| Compound | Symmetry | System | Theory | Remark | Result | measured |
|---|---|---|---|---|---|---|
| Sc$_{3}$Pt$_{2}$ | P-3m1, no. 164 | - | rSCAN | - | volume 20 Å³ per atom | - |
| TiRu5Si4 | P4/mmm | - | GGA-PBEsol | - | volume 13 Å³ per atom | - |
| HfSH$_{2}$ | Pmn2$_{1}$, no. 31 | keeping the HfSeH$_{2}$ lattice | evGW@r²SCAN | - | calculated band gap 1.2 eV | - |
| r-boron nitride | R3m, no. 160 | [11-20] axis strained uniaxially by -1% | r²SCAN+rVV10 | - | volume 9 Å³ per atom | unstrained BN (F-43m): volume = 5.91 Å³/atom (diffraction) |
| YScGe$_{2}$O$_{7}$ | C2, no. 5 | - | MACE-MPA-0 (machine-learned potential) | without LO-TO splitting | highest zone-center phonon 827 cm⁻¹ | - |
| Rb$_{2}$NaRhH$_{6}$ | P-3m1, no. 164 | - | BLYP | - | mean electronic relative permittivity 2.695; long-wavelength refractive index (mean over directions) 1.642; birefringence (extraordinary less ordinary index) -0.033 | - |
| Sr$_{2}$CuIn$_{3}$ | Cm, no. 8 | keeping the Sr$_{2}$AuIn$_{3}$ lattice | GGA-PBEsol | - | electron-phonon coupling constant λ 0.477; electrons' mean free path at 300 K 4.872 nm | - |
| Cd$_{2}$InAl$_{3}$O$_{8}$ | R-3m, no. 166 | - | r²SCAN | without LO-TO splitting | highest zone-center phonon 724 cm⁻¹ | - |
| Sr$_{3}$Se$_{2}$Te | P-3m1, no. 164 | keeping the Ba$_{3}$Se$_{2}$Te lattice | r²SCAN | - | calculated smallest direct gap 2.518 eV | - |
| TaIrCoNi | I-4m2, no. 119 | - | r²SCAN | - | lowest optical phonon at the zone centre (negative if imaginary) 135.2 cm⁻¹ | - |
| BeHg$_{3}$S$_{4}$ | I-42m, no. 121 | - | HISS | - | calculated smallest direct gap 1.862 eV; hole mass (harmonic mean over directions) 0.328 m_e; shear modulus (Hill average) 27.44 GPa; Young's modulus (Hill average) 73.26 GPa; elastic constant C11 97.94 GPa; elastic constant C12 62.52 GPa | - |
| Mg$_{3}$NiO$_{4}$ | Pm-3m, no. 221 | +3% axial strain along [110] at fixed cross-section | SCAN+rVV10 | - | largest spin moment on one atom 1.571 μB | - |